DFT results

## NiAs-type TiS
SevenNet-0 (machine-learned potential) results
atomic volume: 14.9 A^3/atom
experiment: volume = 15.18 Å³/atom (diffraction)

## Au5GaP in #123
optB88-vdW results
atomic volume: 18.5 A^3/atom

## WNbSeTe3 in #156
vdW-DF-cx results
atomic volume: 24.5 A^3/atom

## ordered Mo3As0.75P0.25 in #202
SG4 results
atomic volume: 14.6 A^3/atom

## GaB3N4 in #44, under 4 GPa pressure
GFN1-xTB (tight binding) results
atomic volume: 9.8 A^3/atom

## FeCdGa5 in Ama2
PET-OMat-S (machine-learned potential) results
atomic volume: 16.8 A^3/atom

## BaIr2Tl5 in #71
MACE-MPA-0 (machine-learned potential) results
atomic volume: 26.9 A^3/atom

## Cs2TeCl4I2 in #87
HSE results
atomic volume: 39.0 A^3/atom

## Nb2CoIrPt8 in #115
r²SCAN results
atomic volume: 16.3 A^3/atom

## kyanite (Al2SiO5)
HSE results
atomic volume: 9.2 A^3/atom
experiment: volume = 9.17 Å³/atom (diffraction)

## ordered Zr0.5Ti0.5PdSi in #160, +2.4% isotropic strain within the (11-20) plane
HSE results
atomic volume: 18.0 A^3/atom

## ordered Ta0.5Nb0.5Mo4 in #83
CHGNet 0.3.0 (machine-learned potential) results
atomic volume: 16.3 A^3/atom

## Pb4SO3 in P-43m
MACE-MPA-0 (machine-learned potential) results
atomic volume: 25.5 A^3/atom

## CoIn6 in #123, +2% [100] uniaxial strain
HSE results
atomic volume: 23.2 A^3/atom

## CrRu2 in #12, -1.2% isotropic strain within the (001) plane
r²SCAN results
atomic volume: 12.7 A^3/atom

## NaHS in #11
GGA-PBEsol results
atomic volume: 16.6 A^3/atom